Within HSE06, boron nitride [P-6m2] is found to have a theoretical lowest direct bandgap of 5.86 eV and a theoretical SOC-corrected band gap of 5.67 eV. Measurements on it find an optical gap of 6.04 eV (deep-UV cryogenic micro-photoluminescence of the exciton). Measurements on BN (hexagonal (layered), P63/mmc) find a smallest direct gap of 6.42 eV (film, 300 K, photocurrent excitation spectroscopy).
Within r2SCAN, Sr2Au4GaGe3 [P-4m2] is found to have an average Bader volume of Sr of 18.8 Å³, an average Bader volume of Au of 25.5 Å³, an average Bader volume of Ga of 17.0 Å³ and an average Bader volume of Ge of 19.1 Å³.
Within r2SCAN, V2Rh3Zn [P4/mmm] is found to have an unsigned quadrupole coupling constant (QCC) of Zn of 1.11 MHz and a Zn NQR frequency ν_NQR (highest line) of 0.332 MHz.
Within r2SCAN, CaAu2ZnAl [I-4m2] is found to have an average Ca Bader charge of 1.46 e, an average Au Bader charge of -1.70 e, an average Zn Bader charge of 0.29 e and an average Al Bader charge of 1.65 e.